Ag₅Al, (101̄0)-oriented slab, film thickness ca. 9 Å, Miller–Bravais indices {11-20} in the underlying hexagonal lattice; HSE06 hybrid DFT; calculated band gap: 0.00 eV
Sr₅LuO₁₂ [Cm, No. 8], short dopant–dopant distance; r2SCAN meta-GGA (remark: doubtful: it includes the strain energy of another functional's geometry); binding energy Eb of the defect pair (negative for attraction): -0.171 eV
Ir₈Ni [Immm, No. 71]; HSE06 hybrid DFT; cell volume per atom: 13.7 Å3/atom
Rb₂TcCl₂Br₄ [I4/mmm, No. 139]; SevenNet-l3i5 (machine-learned potential); cell volume per atom: 34.1 Å3/atom
ZrMoSi(001) [Pnma, No. 62], film 16.3 angstroms in thickness; DFT (PBEsol); density of states within about 0.2 eV of the Fermi energy: 0.547 states/eV per atom
VOF₃, Vac_O⁰ center in a sheet, supercell of 40 atoms; DFT (PBEsol); net spin magnetisation per cell: 2 μB
Pd₅Ag₇(100) [C2/m, No. 12], film 12.9 angstroms in thickness; WC; density of states within about 0.2 eV of the Fermi energy: 0.423 states/eV per atom
CaLaPdCu [Amm2], Y substituting for La, 1 in 6; r2SCAN+SOC (remark: doubtful: it includes the strain energy of another functional's geometry); energy of substitution: -0.08 eV
Mg₃Si₂(100) [P4₃2₁2, No. 96], film 10.4 angstroms in thickness; HSE06 hybrid DFT; calculated band gap: 0.00 eV
Cs₆KNaS₄ [I4̄2m, No. 121]; PET-MAD-S 1.6 (machine-learned potential); cell volume per atom: 41.7 Å3/atom
FeAl₆ [Cmcm, No. 63], Sn_Al center (site 1 of 3), 1 in every 24 substituted; DFT-LDA; density of states within about 0.4 eV of the Fermi energy: 0.360 states/eV per atom
TiGeO₄(110) [C2/m, No. 12], film 7.0 angstroms in thickness; DFT (PBEsol); surface energy σ: 0.61 J m⁻²
Mg2Cd3S4Te [R3m], (11-20) surface, 8.3 Å film; HSE06 hybrid DFT; calculated band gap: 2.52 eV
TiAl [Pmma], Mo substituting for Ti (next to 6 Al and 6 Ti), 1 in 16; HSE06 hybrid DFT; energy of substitution: 0.06 eV
zincblende ZnTe, W_Zn center, 1 in every 16 substituted; DD-r2SCANH; calculated largest spacing between adjacent energy levels near the Fermi level: 1.403 eV; calculated E_gap (HOMO-LUMO): 1.403 eV [expt.: undoped ZnTe (F-43m): band gap = 2.39 eV (2 K)]
YPtSn [P31m]; r2SCAN meta-GGA; density of states within about 0.4 eV of the Fermi energy: 0.326 states/eV per atom
Zr6N6TeS2 [P-31m]; r2SCAN+SOC; directional harmonic mean hole mass ⟨1/mh*⟩⁻¹: 0.479 m₀; mixing enthalpy with respect to P3̄m1 Zr₂N₂Te and P3̄m1 Zr₂N₂S: 42.37 meV/atom
Sc₃PdO(110) [Cmcm, No. 63], film 6.4 angstroms in thickness; r2SCAN meta-GGA; E_vac − EF: 2.82 eV
RuRhCoAl₃ [P3m1, No. 156], Si_Al center (next to 6 Al, 3 Co, 2 Rh and 3 Ru), 1 in every 18 substituted; r2SCAN+rVV10 (remark: doubtful: it includes the strain energy of another functional's geometry); energy of substitution: 0.01 eV
Hf₃Zr₂S₄Se₆ [Cm, No. 8], 2D form, 1 layer thick; r2SCAN+D3(BJ)+SOC; conduction band minimum below the vacuum level: 5.09 eV
Ru3Pt2Ni [P3m1], (11-20) surface, 8.1 Å film; HISS (remark: doubtful: it includes the strain energy of another functional's geometry); surface energy σ: 2.74 J m⁻²
Sc₃Au₂Cu(101) [P4/mmm, No. 123], film 12.6 angstroms in thickness; HSE12s; density of states within about 0.2 eV of the Fermi energy: 0.462 states/eV per atom
SnGe₅Se₅Te [P3m1, No. 156], V_Sn⁰ center, supercell of 48 atoms; AM05; calculated E_gap (HOMO-LUMO): 0.000 eV
Ti2Rh2CoCuAl2 [P-4m2], Ga substituting for Al, 1 in 8; DFT (PBEsol); unit-cell parameter a: 4.221 Å; lattice parameter c: 5.988 Å; mean dopant–neighbour distance over the 8 closest atoms: 2.601 Å; atomic volume change ΔΩ/Ω0: -0.017 %